Calculated properties

1. Ca₃N₂ [Ia-3]: HSE06 calculated least direct gap 2.12 eV; vs experiment: band gap 1.55 eV (α, anti-bixbyite)
2. Ba₄Mg₃Al₅ [P6₃/mmc]: r²SCAN+rVV10 bulk modulus 32 GPa
3. HfPd₆Pb [P4/mmm]: r2SCAN volume 16.3 Å³/atom
4. Ti5TaB3 [C2/m]: r2SCAN volume 14.7 Å³/atom
5. HoNbO₄ [C2/c], (010) face: r2SCAN (remark: 4f levels left out) ionization energy 7.82 eV
6. Ag₄CdGe₂S₇ [Cc]: r2SCAN net moment 0.00 μB/atom
7. Zr5Pb3Te [P63/mcm], (10-10) surface: r2SCAN adsorption energy of whole H2 in r2SCAN -0.56 eV
8. Ti₂Nb₅Mo₄ [C2/m]: r2SCAN shear modulus 35 GPa, Young's modulus 97 GPa
9. Cu₃Nb₂O₈ [P-1]: harmonic phonons (r²SCAN, with PBEsol+U's Born charges) lowest optical phonon at Γ (negative if imaginary) by r2SCAN 108 cm⁻¹, highest phonon at Γ without the LO shift by r2SCAN 796 cm⁻¹, lowest phonon among the waves that double the cell (negative if imaginary) by r2SCAN 70 cm⁻¹, most imaginary phonon (negative, or 0 if there is none) by r2SCAN 0 cm⁻¹, top of the phonon spectrum by r2SCAN 844 cm⁻¹, mean phonon frequency by r2SCAN 354 cm⁻¹; vs experiment: highest zone-centre phonon 886 cm⁻¹ (powder, 295 K, Raman)
10. MgBeSn₂P₄ [I-4]: r²SCAN+rVV10 energy of formation -0.33 eV/atom
11. La₂AsI₂ [P-3m1]: vdW-DF3-opt2 energy of formation -1.59 eV/atom
12. LiZr₂N₃ [Immm]: r2SCAN energy of formation -1.70 eV/atom
13. ZnBeTe2 [I-42d]: a search for surface states (r²SCAN) (remark: may differ on a face or cut of like energy) calculated part of the gap that surface states fill 0.14 eV, calculated reach of filled surface states into the gap 0.00 eV, calculated reach of empty surface states into the gap 0.14 eV
14. Sr₂Rh₅B₄ [Fmmm]: r2SCAN surface energy of the lowest termination of the easiest face 1.18 J/m²
15. Zr₂AlN MAX phase: r2SCAN volume 16.4 Å³/atom
16. Ba₂MgF₆ [I4/mmm], (103) face: r2SCAN surface energy 0.52 J/m2
17. LaAu₄ [I4/mmm]: r2SCAN energy of formation -0.64 eV/atom
18. Fe3Ge [Pm-3m]: r2SCAN volume 12.3 Å³/atom; vs experiment: Fe3Ge (P63/mmc): volume 12.21 Å³/atom (diffraction)
19. NdGaO₃ [Pnma]: HSE06 (remark: 4f levels left out) calculated least direct gap 5.68 eV, calculated band gap with spin-orbit coupling 5.59 eV; vs experiment: smallest direct gap 6.29 eV (generalized ellipsometry), band gap 3.8 eV (single crystal)
20. Cs₃Sr₂F₇ [I4/mmm]: an estimate of Ce³⁺'s light (PBEsol ΔSCF and a learned potential's force constants) estimated Stokes shift of Ce³⁺ 0.21 eV, estimated width of each of Ce³⁺'s two emission bands at 300 K 186 meV
21. AcBi₁₆Sc₁₅O₄₈ [R3]: r²SCANh net moment 0.00 μB/atom
22. Li₂ZnSnS₄ [I-4], (100) face: RPBE adsorption energy of H by RPBE 0.38 eV
23. Mn₂Ti₃O₈ [C2/m], (100) face: r2SCAN ionization energy 4.39 eV
24. alpha-Nb₂C [Pnma], (111) face: r²SCAN+rVV10 surface energy 3.21 J/m2
25. SrCa₇Mg₄O₁₂ [P3m1]: revTPSS density 3.60 g/cm³
26. Ga2SeS [P-3m1]: r²SCAN+D3 exfoliation energy 16.8 meV/Å²
27. SrCa₇Ce₈Re₈H₄₈ [F-43m]: HSE06 calculated band gap 2.52 eV
28. Cu3Ge [P63/mmc], (10-10) surface: RPBE adsorption energy of H by RPBE -0.10 eV
29. ZrGeTe₄ [Cmc2₁]: HSE06+D3 energy of formation -0.63 eV/atom
30. ZnZrNb2O8 [P2]: r2SCAN energy of formation -2.91 eV/atom
31. orthorhombic CaGeO₃ perovskite, fluorine atom occupying an oxygen lattice site: the study of a defect (r²SCAN, against HSE06's band edges) defect's formation energy in mid-gap, under the growth that favours it -0.21 eV
32. BaAg₄ [C2/m], (100) face: r2SCAN surface energy 0.66 J/m2